{"formula": "monoclinic Au5Ag2Zn5", "sg": "C2/m", "case": "Pd_Au center (next to 4 Ag, 2 Au and 6 Zn), site fraction 1/15", "xc": "GGA-PBEsol", "energy of substitution [eV]": -0.5}
{"formula": "Pt3SSe3Te2", "sg": "Cm", "case": "neutral Se-on-Te antisite (site 1 of 2), 27-atom cell, from the pure elements", "xc": "r2SCAN+D3(BJ)-ATM", "remark": "doubtful: it includes the strain energy of another functional's geometry", "defect formation enthalpy ΔH_f [eV]": 0.0}
{"formula": "rhombohedral BaTi4S8", "sg": "R-3m", "xc": "r2SCAN+D3(BJ)-ATM", "DOS near E_F (about ±0.4 eV) [states/eV per atom]": 0.521}
{"formula": "Sr2HgGe", "sg": "Fm-3m", "case": "(110) surface, 10.9 Å film", "xc": "PET-OMAD-S (machine-learned potential)", "surface energy σ [J/m2]": 0.5}
{"formula": "monoclinic Pt4Sn", "sg": "C2/c", "xc": "r²SCAN", "lattice parameter a [Å]": 6.825, "cell length b [Å]": 15.10, "cell length c [Å]": 3.920}
{"formula": "pyrochlore lanthanum zirconate", "case": "Sb_Zr center, site fraction 1/8", "xc": "HSE", "theoretical largest energy gap near the Fermi level [eV]": 3.451, "theoretical energy gap between occupied and unoccupied states [eV]": 1.004, "total spin magnetic moment of the cell [μ_B]": 1, "max. atomic spin moment m_s [μ_B]": 0.219}
{"formula": "hexagonal Ta2NbMoSe8", "sg": "P-6m2", "case": "substitutional vanadium impurity at the Nb site, site fraction 1/4", "xc": "rVV10", "DOS near E_F (about ±0.4 eV) [states/eV per atom]": 0.497, "spin polarisation of the electronic states near the Fermi level [%]": -2.88, "total spin magnetic moment of the cell [μ_B]": 3.711, "max. atomic spin moment m_s [μ_B]": 1.285}
{"formula": "sulvanite-type copper vanadium selenide", "xc": "MACE-MPA-0+D3(BJ) (machine-learned potential)", "mean atomic volume [Å3/atom]": 21}
{"formula": "tetragonal MoCu", "sg": "P4/mmm", "case": "W_Mo center, site fraction 1/16", "xc": "LDA", "remark": "doubtful: it includes the strain energy of another functional's geometry", "energy of substitution [eV]": 0.2}
{"formula": "orthorhombic Ge3Pb5", "sg": "Fmm2", "xc": "r²SCAN", "DOS near E_F (about ±0.4 eV) [states/eV per atom]": 0.246}
{"formula": "L12 FePd3", "sg": "Pm-3m", "case": "(311) surface, 5.8 Å film", "xc": "HSE03", "remark": "doubtful: the cells may be in different spin or electronic states, so their differences needn't come from the stated change", "electron work function [eV]": 4.5}
{"formula": "V5W4", "sg": "I4/mmm", "xc": "PET-MAD-S 1.6 (machine-learned potential)", "mean atomic volume [Å3/atom]": 15}
{"formula": "monoclinic PdCu5Zn6", "sg": "C2/m", "case": "In_Zn center (next to 6 Cu, 2 Pd and 4 Zn), site fraction 1/18", "xc": "GGA-PBEsol", "DOS near E_F (about ±0.4 eV) [states/eV per atom]": 0.257}
{"formula": "tetragonal Mg2HfPd9", "sg": "P4/mmm", "case": "Cd_Mg center, site fraction 1/4", "xc": "GGA-PBEsol", "DOS near E_F (about ±0.4 eV) [states/eV per atom]": 0.796}
{"formula": "rhombohedral Cs2SnHgBr6(11-20)", "sg": "R-3", "case": "12.0 Å thick film", "xc": "HISS", "ionization potential (IP) [eV]": 6.3}
{"formula": "cubic UIr3(111)", "sg": "Pm-3m", "case": "9.2 Å thick film", "xc": "LDA+SOC", "DOS near E_F (about ±0.2 eV) [states/eV per atom]": 1.306}
{"formula": "monoclinic Rb2CdZn2S4(010)", "sg": "C2/m", "case": "7.7 Å thick film", "xc": "r2SCAN+D4", "ionization potential (IP) [eV]": 4.9}
{"formula": "tetragonal Y2Pt4NiAl3", "sg": "P-4m2", "xc": "HSEsol", "DOS near E_F (about ±0.4 eV) [states/eV per atom]": 0.410}
{"formula": "hexagonal TaCrAlC", "sg": "P-6m2", "xc": "GGA-PBEsol", "DOS near E_F (about ±0.2 eV) [states/eV per atom]": 0.604, "spin polarisation of the electronic states near the Fermi level [%]": 17.87, "polycrystalline shear modulus in the Voigt-Reuss-Hill approximation [GPa]": 126.7, "Hill-averaged Young's modulus [GPa]": 310.2, "elastic modulus C11 [GPa]": 353.7, "elastic modulus C12 [GPa]": 83.53}
{"formula": "cubic Sc6Ga2O", "sg": "Fm-3m", "case": "Ga_Sc^{0} center, 36-atom supercell", "xc": "r2SCAN+D3(BJ)", "DOS near E_F (about ±0.4 eV) [states/eV per atom]": 0.912}
{"formula": "monoclinic Hf3TiS2Se6", "sg": "C2", "xc": "PET-OMAD-S+D3(BJ) (machine-learned potential)", "remark": "without LO-TO splitting", "ω_max(Γ) [cm^-1]": 315}
{"formula": "gamma′-TaCo3", "case": "Be_Co center, Be doping level: 4.17%", "xc": "vdW-DF-cx", "DOS near E_F (about ±0.4 eV) [states/eV per atom]": 1.020}
{"formula": "Y4AlS3", "sg": "Cmmm", "case": "neutral Y vacancy (next to 2 Al and 4 S), 32-atom cell", "xc": "r²SCAN", "mean outward displacement of first-shell atoms from the defect site [Å]": -0.132, "maximum change in position of a host atom [Å]": 0.578}
{"formula": "monoclinic MgAgF4(001)", "sg": "P2_1/c", "case": "10.8 Å thick film", "xc": "GGA-PBEsol", "surface energy σ [J/m2]": 0.5}
{"formula": "tetragonal Sc2TiSnN", "sg": "P4/mmm", "case": "In_Sc center, site fraction 1/12", "xc": "r²SCAN", "energy of substitution [eV]": 3.6}
{"formula": "orthorhombic MgZn2O3", "sg": "Amm2", "case": "Mg_Zn^{0} center (site 4 of 4), 24-atom supercell", "xc": "LAK", "theoretical largest energy gap near the Fermi level [eV]": 2.227, "theoretical energy gap between occupied and unoccupied states [eV]": 2.227, "measured": "MgZn2O3 (alloy, P63mc): band gap 3.99 eV (film, optical transmission)"}
{"formula": "Ta3Mo3S5NSe6", "case": "sheet, close pair", "xc": "LDA", "remark": "doubtful", "electron work function [eV]": 6.1}
{"formula": "orthorhombic Ga2NP", "sg": "Pmc2_1", "xc": "r2SCAN+D3(BJ)-ATM", "theoretical bandgap [eV]": 0.6}
{"formula": "tetragonal Ba2MgAu3Zn4", "sg": "P-4m2", "case": "Cd_Mg center, site fraction 1/4", "xc": "rMS-RPBEl", "DOS near E_F (about ±0.4 eV) [states/eV per atom]": 0.508}
{"formula": "rhombohedral Ni3AuSb8(0001)", "sg": "R-3", "case": "3.6 Å thick film", "xc": "r2SCAN+rVV10", "surface energy σ [J/m2]": 0.7}
{"formula": "monoclinic nickel metavanadate (NiV2O6)", "sg": "C2/c", "xc": "r²SCAN", "mean atomic volume [Å3/atom]": 13, "measured": "NiV2O6 (P-1): volume 10.88 Å³/atom (diffraction)"}
{"formula": "Sc2As", "sg": "P4/nmm", "case": "(101) surface, 13.9 Å film", "xc": "r2SCAN+SOC", "DOS near E_F (about ±0.2 eV) [states/eV per atom]": 1.033}